crystal & space group & case & functional & remark & result & expt. \\
\hline
InAlPAs & Pmm2 & uniaxially strained by +0.75% along [001] & evGW0@r2SCAN & - & calculated band gap 1.73 eV & - \\
gallium sulfide GaS & R$\bar{3}$m & - & r2SCAN+D3(BJ) & without LO-TO splitting & highest zone-center phonon frequency 371 cm⁻¹ & GaS (3R rhombohedral R-3m): highest zone-centre phonon 362 cm⁻¹ (film, Raman) \\
RbSrTlCl6 & P312 & - & r2SCAN+D4 & doubtful & hole mass (harmonic mean over directions) 7.221 m_e & - \\
HfZr2Se3Te3 & P3m1 & - & LDA & doubtful: it includes the strain energy of another functional's geometry & formation energy -1.09 eV per atom & - \\
strontium lead fluoride SrPbF$_{4}$ & R$\bar{3}$m & - & PBEsol & - & elastic constant C13 57.90 GPa; elastic constant C33 111.1 GPa; elastic constant C44 30.56 GPa; Poisson's ratio (Hill average) 0.331; longitudinal speed of sound in a polycrystal 4.276 km/s; transverse speed of sound in a polycrystal 2.148 km/s & - \\
rubidium platinum sulfide Rb$_{2}$PtS$_{2}$ & Immm & - & r2SCAN & - & static dielectric constant 8.2 & - \\
LaYSb & P4/nmm & - & HSE06 & - & calculated band gap 0.00 eV & - \\
lead bismuth hafnium oxide PbBi$_{2}$HfO$_{6}$ & R3 & - & MACE-MPA-0 (machine-learned potential) & - & formation energy -1.98 eV per atom & - \\